formula  space group  case  experiment  method  remark  result
C27H22N2O  P-1  at 2 GPa  -  r2SCAN+D3(BJ)  doubtful: the cell isn't fully relaxed  direction-averaged hole mass mh (harmonic mean) 2.140 m_0
TiZr3SSe7  No. 156  -  -  rVV10  -  volume per atom 25 Å3/atom
La2Pd2O7  No. 227  -  -  r2SCAN+rVV10  -  average electron effective mass 1.02 m_0
Mn2PtNiN  No. 123  under 10 GPa  -  PBEsol+DMFT  -  largest paramagnetic-state d-shell local moment at long times 3.449 μ_B; largest instantaneous d-shell magnetic moment 3.637 μ_B
NaRhF6  No. 148  (0001)-plane biaxial strain: +0.5%  unstrained NaRhF6 (R-3): a = 5.24, c = 14.62 Å (powder XRD)  r²SCAN  -  c-axis lattice parameter 14.60 Å; average nearest-neighbor distance ⟨dNN⟩ 1.921 Å; shortest center-to-vertex distance in the Na coordination polyhedron 2.267 Å; first-shell Na bond distance (max.) 2.267 Å; out-of-plane strain normal to (0001) -0.366 %
Ca3HfMn2O9  No. 164  -  -  r²SCAN  -  net magnetic moment μ 0.0 μ_B/atom
Sc4Zr2Al2SiC  No. 139  -  -  LDA  -  calculated E_gap 0.0 eV
AgSe2O5  C2/c  -4.5% biaxial strain in the (001) plane, other dimensions held  -  HSE06+D3(BJ)  -  calculated E_gap 0.0 eV